With r2SCAN+rVV10, we obtain for orthorhombic RbAlH2 (Cmcm, orthorhombic) a calculated band-gap energy of 1.23 eV.

With G0W0 with spin-orbit coupling, we obtain for tetragonal ordered Ga0.8Al0.2N (I-4m2, tetragonal) a calculated band-gap energy of 3.74 eV. Measurements on Ga0.8Al0.2N (alloy, wurtzite, P63mc) find a band gap of 3.88 eV (film, 295 K, optical transmission).

Calculations on trigonal Tl3InS2 (P31m, trigonal) with DFT-HSE06 yield a calculated band-gap energy of 0.77 eV.

With DFT-r2SCAN, we obtain for triclinic ScTi7Ta8C16 (P-1, triclinic) a calculated band-gap energy of 0.00 eV.